Relaxed structures from a DFT study of interstitial Co in MoSe2 (P63/mmc)

They can include metastable forms and reference structures, such as a clean host or a free molecule. Learned potentials proposed many of the starting structures, and made any amorphous part.

A periodic cell (CoMo18Se36, charge -1), relaxed in HSE06 with forces of up to 0.15 eV/Å left:
55
Lattice="9.916 0 0 4.958 8.5875 0 0 0 13.0926" pbc="T T T"
Co 3.3 2.018 0.494
Se 3.312 4.004 1.648
Se 1.604 0.885 1.69
Se 5.008 0.895 1.671
Se 8.261 0.956 1.699
Se 6.607 3.813 1.691
Se 9.926 3.807 1.688
Se 8.264 6.633 1.683
Se 4.96 6.689 1.681
Se 11.565 6.684 1.693
Mo 6.603 1.915 3.325
Mo 9.911 1.909 3.327
Mo 3.297 2.022 3.268
Mo 8.264 4.742 3.326
Mo 4.966 4.799 3.337
Mo 11.564 4.784 3.334
Mo 6.614 7.546 3.339
Mo 9.891 7.566 3.332
Mo 13.22 7.624 3.329
Se 1.708 0.949 4.911
Se 4.901 0.957 4.914
Se 8.259 0.954 4.959
Se 3.311 3.837 4.964
Se 6.608 3.804 4.968
Se 9.925 3.798 4.967
Se 8.269 6.636 4.978
Se 4.951 6.683 4.992
Se 11.566 6.681 4.975
Se 6.64 1.935 8.104
Se 9.87 1.933 8.093
Se 4.957 4.772 8.142
Se 11.567 4.764 8.142
Se 6.614 7.625 8.144
Se 9.93 7.609 8.137
Se 3.304 1.865 8.181
Se 8.266 4.768 8.151
Se 13.225 7.642 8.157
Mo 5.083 0.942 9.76
Mo 1.518 0.975 9.76
Mo 8.264 0.993 9.78
Mo 3.307 3.835 9.77
Mo 6.615 3.817 9.78
Mo 9.916 3.802 9.78
Mo 4.963 6.679 9.781
Mo 8.282 6.665 9.779
Mo 11.58 6.671 9.78
Se 3.304 1.832 11.293
Se 6.626 1.927 11.442
Se 4.952 4.768 11.412
Se 8.266 4.768 11.414
Se 11.572 4.759 11.413
Se 6.612 7.637 11.403
Se 9.932 7.619 11.411
Se 13.225 7.643 11.407
Se 9.882 1.925 11.456

A periodic cell (CoMo18Se36, charge -1), relaxed in DD-RSH-CAM with forces of up to 0.15 eV/Å left:
55
Lattice="9.916 0 0 4.958 8.5875 0 0 0 13.0926" pbc="T T T"
Co 3.33 1.932 0.491
Se 5.123 0.854 1.644
Se 3.296 4.019 1.639
Se 1.553 0.897 1.723
Se 8.274 0.954 1.701
Se 6.611 3.817 1.706
Se 9.892 3.818 1.7
Se 4.958 6.687 1.703
Se 8.253 6.66 1.702
Se 11.559 6.675 1.711
Mo 6.631 1.909 3.344
Mo 3.393 1.956 3.299
Mo 4.966 4.782 3.342
Mo 8.255 4.764 3.341
Mo 13.211 7.628 3.339
Mo 9.851 1.936 3.363
Mo 11.518 4.778 3.351
Mo 6.601 7.561 3.365
Mo 9.9 7.59 3.35
Se 1.702 0.982 4.922
Se 4.957 0.945 4.966
Se 8.254 0.946 5.001
Se 3.292 3.819 4.964
Se 6.606 3.813 4.977
Se 9.901 3.825 4.995
Se 4.943 6.671 4.997
Se 8.266 6.662 4.994
Se 11.558 6.674 4.984
Se 6.626 1.909 8.121
Se 9.902 1.916 8.125
Se 4.998 4.788 8.093
Se 8.263 4.775 8.139
Se 11.546 4.789 8.122
Se 6.601 7.585 8.083
Se 9.914 7.617 8.118
Se 13.228 7.627 8.146
Se 3.277 1.925 8.153
Mo 1.596 0.839 9.738
Mo 4.999 0.929 9.739
Mo 3.358 3.936 9.739
Mo 8.266 0.957 9.77
Mo 6.614 3.82 9.77
Mo 9.907 3.834 9.769
Mo 4.985 6.664 9.771
Mo 8.254 6.691 9.768
Mo 11.564 6.686 9.767
Se 3.275 1.924 11.228
Se 6.607 1.899 11.4
Se 9.918 1.903 11.396
Se 4.98 4.774 11.431
Se 8.263 4.775 11.407
Se 11.564 4.783 11.4
Se 6.606 7.607 11.44
Se 9.914 7.634 11.402
Se 13.227 7.626 11.4
